Relaxed structures from a DFT study of interstitial Cl in GeAsSe (Pnna)

They can include metastable forms and reference structures, such as a clean host or a free molecule. Learned potentials proposed many of the starting structures, and made any amorphous part.

A periodic cell (As16ClGe16Se16, charge -3, atomic moments summing to 1.2 μB), relaxed in r2SCAN+rVV10 with forces of up to 0.11 eV/Å left:
49
Lattice="10.1717 0 0 0 10.1885 0 0 0 11.9088" pbc="T T T"
Cl 0.986 2.633 0.899
As 9.415 4.537 1.279
Se 0.39 8.741 1.367
Se 6.991 1.525 1.498
As 4.689 4.277 1.508
As 2.961 6.005 1.475
Se 3.216 0.807 1.556
As 7.813 6.342 1.659
Se 5.511 8.495 1.695
Ge 8.666 2.656 2.823
Ge 1.125 5.049 2.826
Ge 1.462 0.017 2.917
Ge 9.154 7.794 3.043
Ge 3.902 2.481 3.148
Ge 6.298 5.179 3.169
Ge 3.898 7.555 3.168
Ge 6.316 10.167 3.202
Se 1.979 3.411 4.333
As 9.899 1.108 4.395
Se 0.386 6.581 4.526
Se 7.332 3.614 4.607
As 8.229 9.447 4.57
As 2.822 9.148 4.695
Se 5.217 6.471 4.817
As 4.588 0.688 4.893
Se 4.723 3.571 7.288
Se 2.871 6.709 7.329
As 0.433 9.391 7.33
As 7.194 0.908 7.403
Se 9.854 3.596 7.358
Se 7.987 6.643 7.365
As 5.494 9.293 7.383
As 2.124 0.977 7.478
Ge 3.763 5.114 8.824
Ge 6.138 2.55 8.906
Ge 8.906 5.109 8.916
Ge 8.871 10.15 8.927
Ge 1.025 2.541 9.025
Ge 6.51 7.647 8.992
Ge 1.367 7.678 8.964
Ge 3.809 10.185 9
As 7.182 4.181 10.423
Se 9.678 1.49 10.518
Se 4.724 1.566 10.537
As 2.147 4.207 10.466
As 5.46 5.928 10.451
Se 2.947 8.627 10.547
As 0.396 5.93 10.551
Se 8.068 8.597 10.554

A periodic cell (As16ClGe16Se16, charge -2, atomic moments summing to 0.6 μB), relaxed in r2SCAN+rVV10 with forces of up to 0.14 eV/Å left:
49
Lattice="10.1717 0 0 0 10.1885 0 0 0 11.9088" pbc="T T T"
Cl 4.299 0.536 1.042
Se 7.406 1.486 1.343
As 4.627 4.233 1.446
Se 0.29 8.54 1.401
Se 1.524 1.84 1.497
As 2.88 5.955 1.551
Se 5.85 8.097 1.574
As 9.754 4.195 1.688
As 8.021 5.92 1.695
Ge 3.535 2.409 2.797
Ge 6.29 10.145 2.796
Ge 1.17 10.167 2.886
Ge 4.042 7.546 3.021
Ge 8.707 2.466 3.062
Ge 9.085 7.596 3.116
Ge 1.298 5.042 3.235
Ge 6.246 5.006 3.165
As 2.933 9.275 4.386
As 4.642 0.856 4.471
As 7.943 9.266 4.494
As 9.713 0.791 4.563
Se 7.156 3.385 4.641
Se 2.326 3.533 4.685
Se 0.398 6.652 4.724
Se 5.25 6.446 4.762
Se 4.831 3.718 7.101
Se 9.86 3.625 7.223
Se 2.962 6.766 7.299
Se 8.027 6.795 7.289
As 5.546 9.421 7.335
As 2.159 0.944 7.406
As 7.314 0.942 7.357
As 0.446 9.335 7.505
Ge 6.24 2.687 8.708
Ge 3.899 5.139 8.743
Ge 8.955 5.2 8.745
Ge 1.074 2.603 8.867
Ge 6.528 7.733 8.941
Ge 3.876 0.093 8.964
Ge 8.896 0.066 9.049
Ge 1.579 7.725 8.986
Se 4.771 1.808 10.32
As 7.299 4.246 10.306
As 2.179 4.261 10.31
As 5.542 5.943 10.4
As 0.461 6.024 10.361
Se 9.824 1.661 10.532
Se 8.012 8.698 10.583
Se 3.004 8.757 10.584

A periodic cell (As16ClGe16Se16, charge -2, atomic moments summing to 0.6 μB), relaxed in r2SCAN+rVV10 with forces of up to 0.10 eV/Å left:
49
Lattice="10.1717 0 0 0 10.1885 0 0 0 11.9088" pbc="T T T"
Se 0.273 8.683 1.148
Se 2.162 1.646 1.255
Se 7.174 1.599 1.318
As 9.752 4.249 1.345
Se 5.443 8.585 1.347
As 8.008 5.965 1.426
As 4.739 4.154 1.538
As 3.053 5.941 1.484
Ge 1.252 10.182 2.7
Ge 6.335 0.007 2.845
Ge 9.079 7.681 2.825
Ge 8.76 2.516 2.9
Ge 3.569 2.525 2.966
Ge 1.254 5.094 2.96
Ge 4.069 7.58 3.015
Ge 6.432 5.05 3.088
As 4.609 0.837 4.431
As 9.787 0.822 4.411
Se 0.385 6.726 4.444
As 2.834 9.249 4.352
As 8.038 9.273 4.394
Se 2.095 3.541 4.55
Se 7.389 3.518 4.61
Se 5.506 6.562 4.626
Cl 3.933 7.997 6.813
Se 4.701 3.466 7.349
Se 1.986 5.858 7.321
Se 8.217 6.574 7.335
As 5.865 9.675 7.289
As 0.467 9.367 7.415
As 2.175 0.966 7.454
As 7.572 1.265 7.646
Se 9.782 3.434 7.628
Ge 6.663 7.792 8.694
Ge 3.64 5.055 8.77
Ge 3.985 10.184 8.844
Ge 1.316 7.547 8.94
Ge 9.049 0.043 9.126
Ge 6.163 2.645 9.061
Ge 8.931 5.096 9.084
Ge 1.184 2.487 9.155
As 5.333 6.264 10.128
Se 3.137 8.463 10.255
As 6.996 4.45 10.487
Se 7.992 8.616 10.512
Se 4.745 1.482 10.574
As 2.237 4.174 10.628
As 0.463 5.905 10.7
Se 10.073 1.35 10.803

A periodic cell (As16ClGe16Se16, charge -2, atomic moments summing to 0.5 μB), relaxed in r2SCAN+rVV10 with forces of up to 0.10 eV/Å left:
49
Lattice="10.1717 0 0 0 10.1885 0 0 0 11.9088" pbc="T T T"
Se 0.381 8.829 1.172
Se 5.439 8.707 1.305
Se 7.178 1.699 1.402
As 8.12 5.989 1.43
Se 2.322 1.831 1.534
As 9.84 4.23 1.487
As 3.072 5.931 1.488
As 4.814 4.213 1.638
Ge 1.306 0.114 2.81
Ge 9.194 7.747 2.796
Ge 6.348 0.051 2.873
Ge 8.73 2.597 2.996
Ge 4.045 7.681 2.953
Ge 1.339 5.125 3.073
Ge 6.493 5.208 3.128
Ge 3.707 2.678 3.229
As 2.901 9.314 4.435
As 8.072 9.292 4.378
As 4.691 0.846 4.543
As 9.777 0.896 4.458
Se 0.412 6.787 4.483
Se 5.536 6.799 4.603
Se 7.44 3.702 4.681
Se 2.248 3.746 4.765
Se 2.742 6.453 7.149
Se 4.59 3.374 7.235
Se 10.011 3.506 7.196
Se 8.009 6.612 7.154
As 7.169 0.761 7.265
As 5.43 9.197 7.347
As 2.158 0.848 7.465
As 0.441 9.284 7.459
Ge 8.928 4.997 8.627
Ge 3.711 4.986 8.736
Ge 6.144 2.415 8.793
Ge 6.545 7.552 8.792
Ge 1.497 7.543 8.881
Ge 8.8 10.127 8.926
Ge 1.012 2.373 9.116
Ge 3.82 10.066 9.053
As 7.192 4.14 10.169
As 5.473 5.882 10.222
Se 9.086 1.853 10.28
As 0.327 5.908 10.313
Se 3.262 8.139 10.371
Se 4.894 1.411 10.541
As 2.076 4.206 10.461
Se 7.959 8.524 10.46
Cl 1.645 0.621 10.873

A periodic cell (As16ClGe16Se16, charge -3), relaxed in r2SCAN+rVV10 with forces of up to 0.13 eV/Å left:
49
Lattice="10.1717 0 0 0 10.1885 0 0 0 11.9088" pbc="T T T"
Se 5.248 8.789 1.177
Se 7.188 1.65 1.301
Se 0.356 8.681 1.316
As 2.819 5.937 1.531
As 8.098 5.954 1.489
Se 2.083 1.847 1.554
As 4.613 4.229 1.581
As 9.826 4.214 1.675
Ge 6.267 0.032 2.762
Ge 3.944 7.705 2.844
Ge 1.196 0.09 2.859
Ge 9.118 7.669 2.945
Ge 8.607 2.568 2.993
Ge 6.343 5.178 3.043
Ge 3.563 2.682 3.206
Ge 1.288 5.091 3.362
As 9.647 0.883 4.446
As 2.885 9.321 4.391
As 7.927 9.296 4.359
As 4.658 0.872 4.468
Se 5.446 6.818 4.491
Se 7.159 3.589 4.6
Se 0.278 6.768 4.71
Se 2.19 3.557 4.944
Se 9.842 3.607 7.087
Se 3.105 6.658 7.234
Se 7.783 6.656 7.192
Se 4.764 3.451 7.298
As 7.221 0.783 7.364
As 2.175 1.067 7.369
As 5.454 9.291 7.414
As 0.566 9.393 7.398
Ge 8.918 5.15 8.616
Ge 1.012 2.66 8.829
Ge 3.892 5.075 8.807
Ge 6.21 2.413 8.904
Ge 6.477 7.642 8.915
Ge 8.952 10.151 8.921
Ge 1.974 7.903 8.975
Ge 3.555 10.037 9.068
As 0.404 6.202 10.086
As 7.385 4.131 10.222
Se 9.511 1.783 10.319
As 2.034 4.399 10.301
As 5.604 5.861 10.397
Se 4.806 1.392 10.512
Se 8.035 8.597 10.464
Cl 1.883 0.047 10.995
Se 3.294 7.376 10.951

A periodic cell (As16ClGe16Se16, charge -3), relaxed in r2SCAN+rVV10 with forces of up to 0.14 eV/Å left:
49
Lattice="10.1717 0 0 0 10.1885 0 0 0 11.9088" pbc="T T T"
Cl 1.779 7.662 0.954
Se 1.979 1.973 1.179
Se 9.354 9.234 1.266
As 9.645 4.226 1.536
As 3.323 5.599 1.527
Se 5.524 8.588 1.531
Se 7.103 1.672 1.727
As 7.862 5.912 1.721
As 4.931 3.841 1.933
Ge 1.174 10.075 2.55
Ge 1.324 5.077 2.938
Ge 4 7.484 3.029
Ge 8.886 7.749 2.994
Ge 3.394 2.364 3.058
Ge 8.812 2.521 3.167
Ge 6.268 10.163 3.162
Ge 6.406 4.979 3.467
Se 0.461 6.779 4.37
As 9.889 0.791 4.539
As 2.712 8.991 4.536
As 4.36 0.672 4.566
Se 2.021 3.539 4.635
As 8.037 9.347 4.708
Se 5.393 6.639 4.804
Se 7.626 3.607 4.926
Se 4.734 3.559 7.237
Se 8.108 6.668 7.19
Se 2.955 6.83 7.217
As 5.565 9.435 7.292
As 7.341 0.974 7.44
Se 9.939 3.54 7.396
As 2.133 0.998 7.53
As 0.473 9.343 7.545
Ge 6.563 7.673 8.725
Ge 3.734 5.127 8.756
Ge 9 5.19 8.806
Ge 3.938 0.095 8.943
Ge 6.214 2.644 8.865
Ge 1.619 7.718 8.998
Ge 8.915 0.018 9.086
Ge 1.084 2.577 9.14
As 5.502 6.051 10.242
As 7.241 4.33 10.329
Se 4.793 1.676 10.509
As 0.454 6.065 10.451
Se 7.874 8.61 10.475
Se 3.129 8.76 10.525
As 2.172 4.252 10.605
Se 9.731 1.563 10.679

A periodic cell (As16ClGe16Se16, charge -3), relaxed in r2SCAN+rVV10 with forces of up to 0.12 eV/Å left:
49
Lattice="10.1717 0 0 0 10.1885 0 0 0 11.9088" pbc="T T T"
Se 7.308 1.473 1.208
Se 5.415 8.572 1.232
Se 0.143 8.791 1.24
Se 1.942 1.667 1.345
As 4.592 4.246 1.398
As 9.69 4.288 1.351
As 2.869 5.962 1.442
As 7.956 5.984 1.546
Ge 6.324 0.008 2.711
Ge 1.092 0.047 2.878
Ge 3.509 2.606 2.879
Ge 3.952 7.633 2.853
Ge 8.624 2.591 3.043
Ge 9.076 7.692 2.952
Ge 6.239 5.026 3.056
Ge 1.122 5.142 3.062
As 4.617 0.925 4.257
As 2.864 9.283 4.285
Se 6.574 3.109 4.389
Se 0.748 7.118 4.379
As 7.876 9.251 4.424
Se 5.321 6.627 4.546
As 9.616 0.793 4.609
Se 2.176 3.614 4.566
Cl 9.124 4.687 4.792
Se 2.765 6.587 7.344
As 0.474 9.4 7.259
Se 4.71 3.512 7.381
Se 8.079 6.523 7.38
As 2.198 0.936 7.509
As 7.219 0.914 7.507
Se 9.834 3.453 7.524
As 5.515 9.271 7.451
Ge 3.719 5.079 8.856
Ge 6.607 7.599 8.887
Ge 6.121 2.521 9.025
Ge 1.258 7.62 9.017
Ge 8.974 10.132 8.969
Ge 1.103 2.453 9.1
Ge 8.942 5.029 9.061
Ge 3.823 10.107 9.074
As 5.422 6.032 10.37
As 2.206 4.09 10.54
As 7.095 4.238 10.509
Se 8.038 8.565 10.515
Se 4.723 1.471 10.632
Se 2.963 8.524 10.568
Se 9.856 1.375 10.656
As 0.436 5.772 10.743

A periodic cell (As16ClGe16Se16, charge -3, atomic moments summing to 1.1 μB), relaxed in r2SCAN+rVV10:
49
Lattice="10.1717 0 0 0 10.1885 0 0 0 11.9088" pbc="T T T"
Se 0.104 8.773 1.222
Se 7.278 1.522 1.272
Se 1.952 1.686 1.274
As 4.564 4.357 1.273
Se 5.435 8.596 1.271
As 2.813 6.043 1.402
As 9.67 4.254 1.488
As 7.972 5.998 1.581
Ge 6.289 0.035 2.781
Ge 1.095 0.084 2.793
Ge 3.599 2.592 2.796
Ge 3.907 7.683 2.849
Ge 6.161 5.097 2.995
Ge 9.079 7.708 2.974
Ge 8.543 2.655 3.102
Ge 1.184 5.147 3.082
As 4.561 0.899 4.344
As 2.817 9.324 4.294
Se 6.525 3.208 4.377
Se 0.716 7.091 4.415
As 7.911 9.307 4.431
As 9.636 0.884 4.523
Se 2.27 3.61 4.523
Se 5.256 6.651 4.54
Cl 9.191 4.557 4.84
Se 8.02 6.52 7.312
As 5.536 9.33 7.327
Se 4.685 3.474 7.404
Se 2.825 6.542 7.386
As 0.453 9.313 7.411
As 7.252 0.897 7.47
Se 9.9 3.368 7.509
As 2.172 0.88 7.557
Ge 3.78 5.031 8.938
Ge 8.913 5.006 8.907
Ge 6.522 7.575 8.873
Ge 6.154 2.483 9.002
Ge 1.395 7.604 9.02
Ge 3.882 10.083 9.039
Ge 8.924 10.128 9.053
Ge 1.102 2.416 9.17
As 7.199 4.153 10.47
As 5.5 5.908 10.468
Se 8.018 8.502 10.521
Se 4.755 1.448 10.619
As 2.129 4.159 10.558
As 0.37 5.869 10.551
Se 2.998 8.512 10.583
Se 9.832 1.376 10.731

A periodic cell (As16ClGe16Se16, charge -1), relaxed in r2SCAN+rVV10:
49
Lattice="10.1717 0 0 0 10.1885 0 0 0 11.9088" pbc="T T T"
Cl 4.309 0.572 1.039
Se 7.425 1.472 1.352
Se 0.285 8.531 1.385
Se 1.555 1.841 1.529
As 4.655 4.161 1.531
As 2.907 5.89 1.566
Se 5.84 8.095 1.554
As 9.755 4.183 1.707
As 8.005 5.894 1.718
Ge 3.507 2.41 2.835
Ge 6.329 10.114 2.774
Ge 1.16 10.143 2.878
Ge 4.052 7.514 3.014
Ge 8.713 2.453 3.084
Ge 9.088 7.584 3.106
Ge 6.268 4.987 3.237
Ge 1.293 5.035 3.256
As 4.65 0.846 4.382
As 2.936 9.255 4.354
As 7.95 9.245 4.497
As 9.722 0.768 4.568
Se 7.175 3.352 4.682
Se 2.322 3.515 4.7
Se 0.416 6.673 4.722
Se 5.257 6.462 4.784
Se 4.803 3.699 7.066
Se 9.874 3.618 7.191
Se 8.082 6.821 7.237
Se 2.928 6.816 7.278
As 7.291 0.93 7.375
As 5.509 9.392 7.437
As 2.164 0.936 7.453
As 0.435 9.347 7.519
Ge 6.215 2.704 8.691
Ge 3.862 5.155 8.665
Ge 8.98 5.203 8.699
Ge 1.074 2.623 8.865
Ge 6.605 7.725 8.88
Ge 1.567 7.743 9.005
Ge 3.858 0.114 9.054
Ge 8.894 0.09 9.057
As 7.275 4.306 10.243
As 2.2 4.276 10.296
As 0.456 6.015 10.349
As 5.521 6.021 10.274
Se 4.788 1.848 10.353
Se 9.783 1.716 10.519
Se 7.957 8.723 10.568
Se 2.975 8.763 10.63

A periodic cell (As16ClGe16Se16, charge -1), relaxed in r2SCAN+rVV10 with forces of up to 0.10 eV/Å left:
49
Lattice="10.1717 0 0 0 10.1885 0 0 0 11.9088" pbc="T T T"
Cl 3.923 10.093 0.873
Se 7.31 1.514 1.297
Se 0.339 8.624 1.301
Se 1.742 1.996 1.538
As 2.966 5.918 1.501
As 4.725 4.195 1.551
As 9.791 4.208 1.633
Se 6.022 8.078 1.634
As 8.049 5.955 1.687
Ge 1.261 0.035 2.78
Ge 6.404 10.121 2.806
Ge 8.69 2.495 2.982
Ge 3.553 2.576 2.99
Ge 4.094 7.552 2.971
Ge 9.163 7.668 3.032
Ge 1.322 5.085 3.187
Ge 6.335 5.058 3.232
As 4.669 0.835 4.344
As 2.947 9.275 4.326
As 9.787 0.867 4.445
As 8.055 9.31 4.485
Se 7.235 3.394 4.649
Se 0.461 6.728 4.657
Se 2.326 3.635 4.753
Se 5.258 6.478 4.774
Se 9.767 3.493 7.206
Se 4.761 3.577 7.159
Se 2.87 6.686 7.154
Se 7.976 6.701 7.205
As 2.144 0.903 7.439
As 0.372 9.345 7.418
As 7.223 0.922 7.45
As 5.466 9.354 7.459
Ge 3.793 5.123 8.656
Ge 8.869 5.099 8.691
Ge 1.459 7.646 8.816
Ge 1.029 2.562 8.873
Ge 6.103 2.603 8.859
Ge 6.564 7.67 8.87
Ge 3.779 0.017 9.077
Ge 8.879 0.023 9.052
As 2.115 4.263 10.278
As 7.189 4.276 10.31
As 0.366 5.987 10.261
As 5.44 6.004 10.276
Se 9.794 1.61 10.548
Se 4.688 1.671 10.506
Se 2.811 8.592 10.507
Se 7.96 8.629 10.544

A periodic cell (As16ClGe16Se16, charge -3), relaxed in r2SCAN+rVV10:
49
Lattice="10.1717 0 0 0 10.1885 0 0 0 11.9088" pbc="T T T"
Cl 4.285 0.47 1.053
As 4.596 4.264 1.343
Se 7.361 1.468 1.361
Se 0.3 8.553 1.409
Se 1.502 1.843 1.479
As 2.865 6.004 1.507
Se 5.877 8.091 1.59
As 9.756 4.181 1.683
As 8.044 5.924 1.668
Ge 3.573 2.399 2.79
Ge 6.248 10.142 2.846
Ge 1.181 10.185 2.893
Ge 8.693 2.455 3.049
Ge 4.035 7.557 3
Ge 6.224 5.005 3.077
Ge 9.086 7.599 3.109
Ge 1.319 5.045 3.207
As 2.928 9.257 4.399
As 7.964 9.28 4.486
As 4.623 0.828 4.588
As 9.725 0.814 4.566
Se 7.134 3.406 4.594
Se 2.308 3.55 4.681
Se 5.237 6.415 4.714
Se 0.375 6.621 4.709
As 5.586 9.503 7.141
Se 4.85 3.749 7.173
Se 9.841 3.675 7.249
As 7.351 0.989 7.349
Se 3.019 6.727 7.349
As 2.119 0.955 7.377
Se 7.919 6.785 7.372
As 0.439 9.31 7.459
Ge 6.266 2.674 8.746
Ge 3.919 0.096 8.829
Ge 8.914 5.222 8.796
Ge 1.071 2.624 8.854
Ge 3.946 5.139 8.87
Ge 8.909 0.037 9.028
Ge 1.594 7.737 8.96
Ge 6.384 7.791 9.038
Se 4.779 1.739 10.303
As 2.143 4.268 10.341
As 7.338 4.175 10.375
As 0.46 6.066 10.366
Se 9.861 1.625 10.511
Se 3.039 8.796 10.508
As 5.584 5.862 10.569
Se 8.099 8.678 10.593

A periodic cell (As16ClGe16Se16, charge -2, atomic moments summing to 0.6 μB), relaxed in r2SCAN+rVV10 with forces of up to 0.15 eV/Å left:
49
Lattice="10.1717 0 0 0 10.1885 0 0 0 11.9088" pbc="T T T"
Cl 3.927 10.144 0.921
Se 7.264 1.498 1.329
Se 0.327 8.627 1.325
As 4.684 4.253 1.426
Se 1.647 1.985 1.493
As 2.926 5.964 1.455
As 9.772 4.199 1.615
Se 6.021 8.096 1.648
As 8.055 5.965 1.678
Ge 1.25 0.053 2.798
Ge 3.594 2.509 2.881
Ge 4.056 7.585 2.943
Ge 6.375 10.115 2.881
Ge 8.657 2.504 2.983
Ge 6.279 5.06 3.148
Ge 9.163 7.657 3.054
Ge 1.332 5.067 3.152
As 2.923 9.27 4.359
As 4.653 0.803 4.456
As 9.76 0.878 4.452
As 8.056 9.293 4.517
Se 7.185 3.43 4.62
Se 2.368 3.611 4.676
Se 5.22 6.462 4.724
Se 0.458 6.68 4.657
Se 9.781 3.525 7.223
Se 4.777 3.613 7.2
Se 2.925 6.662 7.206
Se 7.919 6.675 7.249
As 2.143 0.921 7.415
As 7.247 0.932 7.418
As 0.391 9.34 7.396
As 5.505 9.379 7.353
Ge 8.857 5.106 8.727
Ge 3.843 5.128 8.759
Ge 1.48 7.655 8.815
Ge 1.046 2.576 8.876
Ge 6.137 2.59 8.858
Ge 6.51 7.688 8.935
Ge 3.818 0.011 8.991
Ge 8.895 0.027 9.028
As 2.102 4.271 10.312
As 0.37 6.014 10.273
As 7.229 4.216 10.359
As 5.489 5.942 10.417
Se 4.702 1.639 10.472
Se 9.83 1.594 10.544
Se 2.847 8.621 10.481
Se 8.05 8.62 10.543

A periodic cell (As32ClGe32Se32, charge -3), relaxed in r2SCAN+rVV10:
97
Lattice="10.1717 10.1885 0 10.1717 -10.1885 0 10.1717 0 -11.9088" pbc="T T T"
Se 15.66 -1.535 -10.716
Se 17.665 1.545 -10.699
As 19.838 -5.831 -10.632
Se 20.741 -1.47 -10.609
Se 12.153 1.619 -10.594
Se 22.547 1.648 -10.551
Se 20.445 8.784 -10.619
As 18.138 -4.07 -10.459
Se 25.781 -1.562 -10.52
Se 27.563 1.603 -10.496
As 14.755 4.319 -10.475
As 14.93 -5.976 -10.411
As 23.24 -4.08 -10.433
As 23.323 5.924 -10.436
As 19.949 4.243 -10.333
As 18.207 5.971 -10.275
Ge 16.538 0.098 -9.241
Ge 14.212 -2.512 -9.087
Ge 21.594 0.095 -9.051
Ge 13.664 2.615 -9.054
Ge 21.497 -5.036 -8.971
Ge 19.255 -2.433 -9.016
Ge 11.304 0.028 -9.025
Ge 26.743 -0.003 -9.012
Ge 18.985 -7.591 -8.893
Ge 24.334 -2.506 -8.891
Ge 24.016 2.6 -8.922
Ge 19.31 7.656 -8.86
Ge 16.569 -5.035 -8.81
Ge 18.814 2.65 -8.829
Ge 16.409 5.077 -8.814
Ge 21.642 5.147 -8.741
As 14.811 0.945 -7.681
As 13.121 -0.875 -7.641
As 18.146 -0.801 -7.554
As 23.269 -0.811 -7.455
As 25.041 0.91 -7.464
Se 16.841 3.15 -7.531
Se 20.636 -3.485 -7.389
Se 15.59 -3.431 -7.372
Se 10.971 -3.097 -7.441
As 7.98 -0.967 -7.371
As 19.904 0.933 -7.443
Se 12.261 3.616 -7.406
Se 17.403 -6.594 -7.281
As 9.702 0.782 -7.262
Se 22.633 3.58 -7.269
Se 15.542 6.632 -7.246
Cl 19.497 4.513 -6.974
Se 18.102 -3.483 -4.679
As 10.7 -0.737 -4.728
Se 9.783 3.59 -4.749
Se 14.82 -6.757 -4.562
Se 13.05 -3.576 -4.583
As 12.404 1.017 -4.56
Se 14.927 3.611 -4.631
Se 13.046 6.727 -4.627
Se 8.144 -3.674 -4.547
As 7.188 0.882 -4.47
As 5.529 -0.943 -4.4
As 15.614 -0.826 -4.439
As 17.39 0.909 -4.38
As 20.719 -0.844 -4.327
Se 20.082 3.37 -4.291
As 22.49 0.871 -4.238
Ge 8.852 5.114 -3.199
Ge 13.883 -5.155 -3.084
Ge 9.029 0.024 -3.06
Ge 11.259 2.642 -3.133
Ge 14.011 5.178 -3.12
Ge 6.736 -2.573 -2.996
Ge 11.446 -2.56 -2.988
Ge 16.649 -2.548 -3.035
Ge 6.132 2.508 -2.954
Ge 16.29 2.591 -2.958
Ge 9.014 -5.153 -2.867
Ge 13.913 0.044 -2.86
Ge 11.633 7.649 -2.942
Ge 3.875 -0.09 -2.756
Ge 19.012 -0.005 -2.733
Ge 11.252 -7.784 -2.622
As 15.609 -4.221 -1.573
As 7.207 4.238 -1.567
As 12.295 4.253 -1.587
As 10.515 5.963 -1.565
As 5.527 -4.14 -1.523
Se 9.866 1.615 -1.504
Se 8.187 -1.516 -1.439
Se 13.046 -1.54 -1.386
As 17.342 4.213 -1.444
As 12.398 -6.066 -1.322
Se 2.907 -1.651 -1.268
Se 18.038 -1.631 -1.331
Se 4.812 1.479 -1.254
Se 14.837 1.627 -1.347
As 10.662 -4.344 -1.194
Se 9.745 -8.776 -1.072

A periodic cell (As32ClGe32Se32, charge -2, atomic moments summing to 0.6 μB), relaxed in r2SCAN+rVV10:
97
Lattice="10.1717 10.1885 0 10.1717 -10.1885 0 10.1717 0 -11.9088" pbc="T T T"
Cl 14.336 0.431 -10.822
Se 20.638 -1.616 -10.556
Se 25.768 -1.598 -10.649
Se 17.472 1.489 -10.6
Se 22.497 1.546 -10.61
Se 27.655 1.547 -10.566
Se 20.649 8.563 -10.606
As 14.761 4.195 -10.519
As 13.114 -4.246 -10.371
As 23.206 -4.245 -10.402
Se 11.701 1.911 -10.375
As 19.916 4.162 -10.398
As 18.165 5.895 -10.426
As 14.871 -5.985 -10.347
Se 16.024 -2.076 -10.323
As 19.923 -6.003 -10.192
As 18.183 -4.235 -10.188
Ge 16.457 -0.054 -9.098
Ge 11.347 -0.025 -9.081
Ge 21.586 -0.025 -9.094
Ge 26.672 -0.036 -9.125
Ge 13.705 2.432 -9.061
Ge 24.344 -2.579 -9.004
Ge 18.836 2.493 -8.952
Ge 23.91 2.525 -8.961
Ge 19.221 7.579 -8.972
Ge 14.22 -2.636 -8.871
Ge 16.432 5.008 -8.887
Ge 18.839 -7.706 -8.83
Ge 19.278 -2.542 -8.808
Ge 21.578 5.069 -8.807
Ge 21.649 -5.119 -8.661
Ge 16.479 -5.126 -8.648
As 7.932 -0.983 -7.5
As 13.083 -0.905 -7.538
As 23.284 -0.912 -7.528
As 19.956 0.889 -7.471
As 25.006 0.855 -7.53
As 18.192 -0.824 -7.443
As 9.686 0.74 -7.421
As 14.811 0.82 -7.444
Se 15.595 6.625 -7.366
Se 10.472 -3.552 -7.303
Se 17.374 3.474 -7.343
Se 22.478 3.479 -7.312
Se 17.352 -6.781 -7.207
Se 20.768 -3.471 -7.199
Se 12.527 3.585 -7.202
Se 15.411 -3.694 -7.099
Se 14.887 -6.539 -4.801
Se 18.195 -3.449 -4.679
Se 9.841 3.548 -4.691
Se 14.906 3.515 -4.652
Se 19.955 3.535 -4.675
Se 7.968 -3.491 -4.639
Se 13.029 -3.466 -4.627
Se 13.112 6.701 -4.634
As 5.46 -0.871 -4.459
As 15.648 -0.821 -4.515
As 7.228 0.857 -4.518
As 17.395 0.903 -4.465
As 22.459 0.887 -4.46
As 10.549 -0.885 -4.399
As 20.737 -0.882 -4.432
As 12.292 0.862 -4.436
Ge 8.891 -5.077 -3.154
Ge 13.991 -5.073 -3.17
Ge 6.141 2.625 -3.2
Ge 8.92 5.142 -3.202
Ge 13.99 5.092 -3.151
Ge 11.206 -7.625 -3.021
Ge 6.544 -2.522 -2.988
Ge 16.705 -2.531 -3.025
Ge 11.218 2.567 -3.018
Ge 16.326 2.561 -2.993
Ge 11.707 7.687 -2.976
Ge 11.651 -2.522 -2.936
Ge 14.001 0.012 -2.859
Ge 19.051 0.015 -2.852
Ge 3.818 0.067 -2.862
Ge 8.864 0.041 -2.841
As 7.244 4.198 -1.654
As 12.316 -5.976 -1.57
As 12.3 4.232 -1.559
As 10.582 6.006 -1.579
As 15.679 -4.26 -1.547
As 10.565 -4.226 -1.542
Se 4.766 1.74 -1.503
As 17.396 4.239 -1.541
As 15.649 5.98 -1.546
Se 9.784 -8.574 -1.361
Se 18.152 -1.568 -1.359
Se 9.775 1.64 -1.356
Se 2.907 -1.483 -1.322
Se 7.931 -1.517 -1.331
Se 13.093 -1.548 -1.317
Se 14.9 1.597 -1.343

A periodic cell (As16ClGe16Se16, charge -2, net moment 1 μB), relaxed in HSE06:
49
Lattice="10.1717 0 0 0 10.1885 0 0 0 11.9088" pbc="T T T"
Cl 4.299 0.536 1.046
Se 7.392 1.474 1.373
Se 0.292 8.535 1.402
Se 1.53 1.831 1.526
As 4.632 4.223 1.461
As 2.897 5.938 1.558
Se 5.846 8.102 1.579
As 9.753 4.176 1.72
As 8.035 5.906 1.704
Ge 3.541 2.399 2.81
Ge 6.278 10.131 2.803
Ge 1.178 10.146 2.885
Ge 4.051 7.532 3.011
Ge 8.707 2.438 3.074
Ge 9.085 7.601 3.101
Ge 1.311 5.04 3.233
Ge 6.254 5.002 3.161
As 2.947 9.261 4.366
As 4.641 0.834 4.473
As 7.946 9.271 4.476
As 9.727 0.765 4.557
Se 7.153 3.373 4.621
Se 2.327 3.523 4.669
Se 5.26 6.446 4.743
Se 0.4 6.661 4.69
Se 4.811 3.727 7.107
Se 9.843 3.624 7.247
Se 2.978 6.785 7.319
Se 8.025 6.805 7.308
As 5.547 9.439 7.335
As 2.14 0.944 7.436
As 7.303 0.954 7.371
As 0.441 9.345 7.508
Ge 6.213 2.693 8.707
Ge 3.893 5.145 8.75
Ge 8.948 5.209 8.751
Ge 1.06 2.612 8.878
Ge 6.526 7.748 8.941
Ge 3.884 0.113 8.959
Ge 8.899 0.078 9.043
Ge 1.586 7.747 8.979
Se 4.761 1.818 10.325
As 7.284 4.248 10.286
As 2.167 4.277 10.299
As 0.466 6.04 10.338
As 5.544 5.945 10.387
Se 9.81 1.672 10.528
Se 8.031 8.7 10.558
Se 3.026 8.764 10.556
